PoGa2S4 [I4/m, #87]
functional: RS-DDH
calculated band gap: 2.64 eV

CaHgO2 [P63/mmc]
functional: r2SCAN
remark: without LO-TO splitting
ω_max(Γ): 732 cm-1

Ti2CSi MAX phase, biaxial ε_∥ = +1.5%, (0001) plane
functional: HSE06
remark: doubtful
density of states within about 0.2 eV of the Fermi energy: 0.284 states/eV per atom

CsTlCu2BrCl3 [P1, #1]
functional: r2SCAN
density: 4.221 g cm⁻³
mean nearest-neighbor separation: 2.421 Å
cell length a: 6.742 Å
lattice parameter b: 6.777 Å
c-axis length: 7.012 Å
mean nearest-neighbour (NN) separation for chlorine: 2.120 Å

MoPt3 [R-3m, #166]
functional: r2SCAN
lowest zone-center optical phonon frequency (negative if imaginary): 49.28 cm-1

CaCoGeSi2 [I4mm, #107]
functional: PET-OMat-S (machine-learned potential)
C44: 41.48 GPa
Poisson's ratio (Voigt–Reuss–Hill average): 0.307
longitudinal wave speed c_L in a polycrystal: 5.681 km/s
polycrystalline transverse sound velocity: 3.000 km/s
Debye temperature Θ_D from the average sound velocity: 390.6 K

B5N4P [I-4, #82]
functional: PBEsol
lowest zone-center optical phonon frequency (negative if imaginary): 496.3 cm-1
direction-averaged optical dielectric constant: 5.840
κ_l,avg (300 K): 212.3 W/m·K
300 K lattice thermal conductivity (LTC) transverse to the c axis: 208.0 W/m·K
c-axis lattice thermal conductivity at room temperature: 220.9 W/m·K
mean phonon thermal conductivity κ_ph at room temperature, excluding phonon-isotope scattering: 245.0 W/m·K

MgY2Rh2 [Immm, #71], at 1.5 gigapascals
functional: r2SCAN
mean atomic volume: 20.5 Å³/atom

K2MoBr6 [R-3]
functional: r2SCAN
total magnetic moment per atom: 0.22 μB/atom

VMo2Co9 [P-3m1, #164]
functional: r2SCAN
ΔE_f: 0.13 eV per atom

Y2NO [R-3m, #166]
functional: MACE-MPA-0 (machine-learned potential)
ΔE_f: -2.45 eV per atom

NiGe [Pmmn, #59]
functional: PET-OMAD-S (machine-learned potential)
mean atomic volume: 12.8 Å³/atom
experimental value: NiGe (Pnma): volume 13.40 Å³/atom (diffraction)

GaAlNAs [Pmn21]
functional: vdW-DF3-opt2
density of states within about 0.2 eV of the Fermi energy: 0.105 states/eV per atom

ordered Ga0.5Al0.5Sb [R3m, #160], biaxial ε_∥ = -1.2%, (0001) plane
functional: HSE06
calculated min. direct gap: 1.133 eV

CaPdGa6 [P4/mmm]
functional: r2SCAN
remark: without LO-TO splitting
ω_max(Γ): 254 cm-1

ordered TiPtS1.5Se2.5 [Pm, #6], uniaxial strain ε = +2.25% along [001]
functional: rVV10
calculated band gap: 0.00 eV

VMnAl [I4mm, #107]
functional: TM
mean atomic volume: 12.6 Å³/atom

TaPd2Ni [P4/mmm]
functional: HSE12s
mean atomic volume: 14.2 Å³/atom

ZnFe7N2 [I4/mmm]
functional: PBEsol
remark: doubtful: two programs disagree under PBEsol
total magnetic moment per atom: 1.53 μB/atom

YLu3Zr2P6 [Amm2, #38]
functional: HSE06
density of states within about 0.4 eV of the Fermi energy: 0.217 states/eV per atom

Sc2RuNi [P4/mmm, #123]
functional: AM05
remark: doubtful
mean carrier speed at the Fermi energy: 3.838 10⁵ m/s

Hg3ZnTe4 [Pm], -3.6% uniaxial strain along [100]
functional: GAM
lowest zone-center optical phonon frequency (negative if imaginary): 14.65 cm-1

CaV2O6 [C2/m, #12]
functional: RS-DDH
calculated min. direct gap: 5.460 eV

Ti2VC2N [C2/m]
functional: PBEsol+DMFT
maximum PM-phase persistent d-shell moment: 0.257 μB
largest unscreened (instantaneous) d-shell local moment: 1.754 μB
quasiparticle mass enhancement 1/Z: 1.248